DFT results

| Crystal | Symmetry | Case | Method | Remark | Calculated smallest direct gap [eV] | lab value |
|---|---|---|---|---|---|---|
| Cd3S2Se | P3m1 | -3% biaxial strain parallel to (0001) | PBE0@PBE | - | 2.142 | - |
| aluminum phosphate (AlPO4) | I-4 | (001) in-plane biaxial strain of -2.25%, no out-of-plane cell relaxation | HSE06@PBE | - | 7.832 | - |
| InGaP2 | P-4m2 | cell parameters taken from InGaAs2 | hybrid DFT (HSE06) | - | 0.924 | unstrained Ga0.5In0.5P (alloy, F-43m): band gap = 1.9 eV (298 K, direct, random alloy (disordered Ga/In)) |
| SnGePbSiO8 | Imm2 | - | DFT-PBEsol | - | 0.485 | - |
| Sn3Si3N8 | Pm | -1.2% biaxial strain in the (010) plane | HSE06@PBE | - | 3.010 | - |
| HfSSe | C2/m | at 6 GPa | hybrid DFT (HSE06) | doubtful: the step to a band edge, which was taken from another method's bands, may not hold here | 0.340 | - |
| Cd2SSe | P-4m2 | (001) in-plane biaxial strain of -3.6%, no out-of-plane cell relaxation | PBE+rVV10L | - | 0.756 | - |
| Al3AsSb2 | P3m1 | +3% biaxial strain parallel to (11-20) | PBE0 | - | 1.273 | - |
| BiSbTe3 | R3m | +1.5% strain applied along the [11-20] axis | GLLB-SC | - | 0.263 | - |
| w-BN | P63mc | +1.5% biaxial strain in the (0001) plane | GW (G₀W₀@PBE) | - | 10.02 | BN (hexagonal (layered), P63/mmc): smallest direct gap = 6.42 eV (film, 300 K, photocurrent excitation spectroscopy) |
| W4S7Te | P3m1 | -3% strain applied along the [11-20] axis | PBE+D3(BJ) | - | 1.087 | - |
| Sc2In2AlN5 | Cm | - | HSEsol | - | 3.101 | - |